DFT results

HSEsol run on In31LuSe32S16 (space group No. 8) finished: calculated VBM–CBM gap = 2.33 eV
HSE06 run on Hf7CaO15 (space group No. 1) finished: calculated VBM–CBM gap = 5.84 eV
an optimally tuned hybrid with spin-orbit coupling run on 1T-HfSe2 (space group No. 164) finished: calculated VBM–CBM gap = 1.16 eV [expt.: band gap 1.1 eV]
HSE06 run on Pr2C2Te (space group No. 15) (remark: 4f levels left out) finished: calculated VBM–CBM gap = 0.00 eV
r2SCAN0 run on BaSrO4 (space group No. 12) finished: calculated VBM–CBM gap = 5.30 eV
r2SCAN+rVV10 run on InSc2S (space group No. 166) finished: calculated VBM–CBM gap = 0.00 eV
HSE06+D3 run on SnCdAg2Te4 (space group No. 82), no spin finished: calculated VBM–CBM gap = 0.91 eV
HSE06 run on NbSc24Y7O48 (space group No. 148) finished: calculated VBM–CBM gap = 1.63 eV
HSE06 run on BiSm3O6 (space group No. 206) (remark: 4f levels left out) finished: calculated VBM–CBM gap = 3.51 eV
r2SCAN run on MnMgBi2O6 (space group No. 146) finished: calculated VBM–CBM gap = 2.08 eV
HSE06 run on Ce3GeO8 (space group I-42m) finished: calculated VBM–CBM gap = 3.41 eV
r2SCAN run on Ti2HfN (space group No. 194) finished: calculated VBM–CBM gap = 0.00 eV
HSE06 with spin-orbit coupling run on Ba6Ge2O (space group No. 14) finished: calculated VBM–CBM gap = 0.35 eV
HSE06 run on CClF3 (space group No. 36) finished: calculated VBM–CBM gap = 8.40 eV
HSEsol run on NbInO4 (space group No. 13) finished: calculated VBM–CBM gap = 4.90 eV
HSE06 run on ZnHg2MgTe4 (space group No. 82) finished: calculated VBM–CBM gap = 1.33 eV